{"compound": "AgCuS₆", "space_group": "C2/m", "method": "r2SCAN+rVV10", "a-axis lattice constant [Å]": 14.13, "cell parameter along the b axis [Å]": 3.585, "lattice parameter c [Å]": 6.656, "volumetric mass density [g/cc]": 3.613, "average nearest-neighbor distance [Å]": 2.118, "interaxial angle β in the conventional cell [°]": 97.19}
{"compound": "C6H2B2Cl2Se4", "space_group": "P-1", "system": "-2% biaxial strain in the (001) plane", "method": "DFT (LDA)", "remark": "doubtful", "orientationally averaged effective hole mass (harmonic average) [m_0]": 2.301}
{"compound": "Ti₆GaSi", "space_group": "P6̄m2", "method": "DFT-r2SCAN", "cell volume per atom [Å³/atom]": 16}
{"compound": "C15H10O2", "space_group": "P-1", "system": "at 1.5 GPa", "experiment": "C15H10O2 (P-1) at ambient pressure: volume 9.78 Å³/atom (296 K, diffraction)", "method": "HSE06+D3", "cell volume per atom [Å³/atom]": 9}